crystal; symmetry; case; lab value; theory; cell volume per atom [Å³ per atom]
Bi1 La1 O6 Ti1; P312; -; -; SevenNet-l3i5 (machine-learned potential); 14.7
Co2 Pd1 Sc3; P4/mmm; -; -; HSE12; 17.0
Al1 C1 N1 Si1; P3m1; -2.4% (0001) biaxial strain; -; CHGNet 0.3.0+D3(BJ) (machine-learned potential); 10.0
clinosafflorite (cobalt diarsenide); -; +0.5% uniaxial deformation along [010]; unstrained CoAs2 (P21/c): volume 15.42 Å³/atom (diffraction); r2SCAN meta-GGA; 15.4